Co6SiGe2 (P-62m, No. 189) was studied in OFR2, where its N(E) within ~0.2 eV of EF equals 1.106 states/eV per atom, its spin polarisation of the electronic states near the Fermi level equals -62.45 % and its max. atomic spin moment ms equals 1.052 Bohr magnetons.
Within DFT (LDA), BaAl2Sn2 (I4/mmm) is found to have a N(E) within ~0.2 eV of EF of 0.317 states/eV per atom.
InAg2Bi (Pm, No. 6) (at 8 GPa) was studied in DFT-HSE06, where its N(E) within ~0.2 eV of EF equals 0.270 states/eV per atom and its mean carrier speed at the Fermi energy equals 10.04 10⁵ m/s.
Y3LuCo4 (Cm) (at 7.5 GPa) was studied in DFT-r2SCAN, where its N(E) within ~0.2 eV of EF equals 0.789 states/eV per atom.
Within r2SCAN+SOC, L12 Fe3Ga is found to have a N(E) within ~0.2 eV of EF of 0.403 states/eV per atom, a max. atomic spin moment ms of 2.555 Bohr magnetons and a maximum absolute m_orb over all atomic sites of 0.048 Bohr magnetons. Measurements on Fe3Ga (Fm-3m) find an ordered moment of 1.7 μB (for Fe).
Within DFT-PBEsol, VTi2SiC4 (P3m1, No. 156) (on the lattice of TaTi2SiC4) is found to have a N(E) within ~0.2 eV of EF of 0.369 states/eV per atom.
Within r2SCAN+rVV10, NbMo2Si6 (C222, No. 21) (+1% biaxial strain in the (001) plane) is found to have a N(E) within ~0.2 eV of EF of 0.262 states/eV per atom, a strain-induced change in total energy of 3.736 meV atom⁻¹ and a direction-averaged in-plane stress σip (positive for tension) of 4.221 GPa.
Zr3Ti3Ge2As (P-62m, No. 189) (+2% biaxial strain in the (0001) plane, other dimensions held) was studied in DFT-PBEsol, where its N(E) within ~0.2 eV of EF equals 0.395 states/eV per atom, its strain-induced change in total energy equals 14.11 meV atom⁻¹ and its direction-averaged in-plane stress σip (positive for tension) equals 6.221 GPa.
FeSi2 (P4/mmm) (-1.6% biaxial strain in the (001) plane) was studied in DFT-HSE06, where its N(E) within ~0.2 eV of EF equals 0.287 states/eV per atom, its mean carrier speed at the Fermi energy equals 3.184 10⁵ m/s, its strain-induced change in total energy equals 9.213 meV atom⁻¹ and its direction-averaged in-plane stress σip (positive for tension) equals -8.037 GPa.
SrRhGa (P4/nmm, No. 129) (+0.75% biaxial strain in the (001) plane) was studied in DFT-HSE06, where its N(E) within ~0.2 eV of EF equals 0.151 states/eV per atom, its strain-induced change in total energy equals 1.036 meV atom⁻¹ and its direction-averaged in-plane stress σip (positive for tension) equals 1.041 GPa.
Within r2SCAN+rVV10, Fe2Co (I4/mmm, No. 139) (at 8 GPa) is found to have a N(E) within ~0.2 eV of EF of 0.374 states/eV per atom, a mean carrier speed at the Fermi energy of 5.762 10⁵ m/s, a spin polarisation of the electronic states near the Fermi level of -26.53 % and a max. atomic spin moment ms of 2.882 Bohr magnetons.
FeBi2 (I4/mcm) was studied in HISS, where its N(E) within ~0.2 eV of EF equals 0.406 states/eV per atom, its spin polarisation of the electronic states near the Fermi level equals 13.91 % and its max. atomic spin moment ms equals 3.484 Bohr magnetons.
InAs (P4/nmm) was studied in HSE06+D3(BJ) (remark: doubtful), where its N(E) within ~0.2 eV of EF equals 0.143 states/eV per atom.
Ga4BSb5 (R3m, No. 160) was studied in DFT-r2SCAN, where its N(E) within ~0.2 eV of EF equals 0.029 states/eV per atom.
CoPt2Pd2 (I4mm, No. 107) was studied in DFT (LDA), where its N(E) within ~0.2 eV of EF equals 1.340 states/eV per atom, its spin polarisation of the electronic states near the Fermi level equals -19.45 % and its max. atomic spin moment ms equals 1.923 Bohr magnetons.
Within r2SCAN+SOC, Pd3PtPb4 (Pm, No. 6) is found to have a N(E) within ~0.2 eV of EF of 0.356 states/eV per atom.
Within DFT (LDA), TaWMoP3 (R3, No. 146) is found to have a N(E) within ~0.2 eV of EF of 0.495 states/eV per atom.
Within HSE03, BaGaGeF (P4/nmm, No. 129) is found to have a N(E) within ~0.2 eV of EF of 0.090 states/eV per atom.
Within DFT-PBEsol, Ta2NbN3 (Amm2, No. 38) is found to have a N(E) within ~0.2 eV of EF of 0.059 states/eV per atom, a shear modulus (VRH average) of 247.9 GPa, an E_VRH of 603.2 GPa, a VRH Poisson's ratio of 0.217, a polycrystalline longitudinal elastic wave velocity vl of 7.283 km s⁻¹ and a polycrystalline shear wave velocity of 4.380 km s⁻¹.
Re3Si4 (I4/mmm) (at 4 GPa) was studied in SG4, where its N(E) within ~0.2 eV of EF equals 0.383 states/eV per atom.
Within MS-B86bl, Y3GaSe2 (Immm, No. 71) (-2% biaxial strain in the (001) plane) is found to have a N(E) within ~0.2 eV of EF of 0.200 states/eV per atom.
BeTe (Fm-3m) was studied in r2SCAN+rVV10, where its N(E) within ~0.2 eV of EF equals 0.273 states/eV per atom, its mean carrier speed at the Fermi energy equals 6.890 10⁵ m/s and its total energy per atom referenced to the zinc-blende (B3) structure equals 561.1 meV atom⁻¹.
HfTaF6 (Fm-3m) was studied in PBEsol+SOC (remark: doubtful: a missing or small moment may come from starting with too little spin, or none), where its N(E) within ~0.2 eV of EF equals 0.849 states/eV per atom.
HfCoGe2 (P4/nmm, No. 129) was studied in DFT (LDA), where its N(E) within ~0.2 eV of EF equals 0.533 states/eV per atom.
Within DFT-PBEsol, LuRu2B2 (I4/mmm, No. 139) is found to have a N(E) within ~0.2 eV of EF of 0.595 states/eV per atom, a shear modulus (VRH average) of 56.86 GPa, an E_VRH of 131.2 GPa, a single-crystal elastic constant C11 of 140.6 GPa, a single-crystal elastic constant C12 of -24.76 GPa and a single-crystal elastic constant C13 of 54.41 GPa.
ZrV4Mo (F-43m) was studied in rev-vdW-DF2 (remark: doubtful: the average over energy may be far from the value at the Fermi level itself, and can even change the other way), where its N(E) within ~0.2 eV of EF equals 1.429 states/eV per atom.
Within HISS, La2RuGe (Amm2, No. 38) is found to have a N(E) within ~0.2 eV of EF of 0.259 states/eV per atom and a mean carrier speed at the Fermi energy of 4.745 10⁵ m/s.
PdNiGe (P4/nmm, No. 129) (-0.5% uniaxial strain along [001]) was studied in rMS-RPBEl, where its N(E) within ~0.2 eV of EF equals 0.163 states/eV per atom, its strain-induced change in total energy equals 0.154 meV atom⁻¹ and its longitudinal stress in uniaxial tension (+) or compression (−) equals -1.015 GPa.
Within TM, FeB-type MnB (Pnma, No. 62) (+2% biaxial strain in the (100) plane) is found to have a N(E) within ~0.2 eV of EF of 0.369 states/eV per atom, a spin polarisation of the electronic states near the Fermi level of 21.53 % and a max. atomic spin moment ms of 2.047 Bohr magnetons.
Within rev-vdW-DF2, TiNbMoZn (P4mm, No. 99) is found to have a N(E) within ~0.2 eV of EF of 0.846 states/eV per atom and a mean carrier speed at the Fermi energy of 2.820 10⁵ m/s.
ordered CaHf0.5Zr0.5Sb2 (P2/m, No. 10) was studied in rVV10, where its N(E) within ~0.2 eV of EF equals 0.218 states/eV per atom.
YCo2NiB (P4/mmm) (on the lattice of YRh2NiB) was studied in DFT-PBEsol, where its N(E) within ~0.2 eV of EF equals 0.274 states/eV per atom and its max. atomic spin moment ms equals 0.000 Bohr magnetons.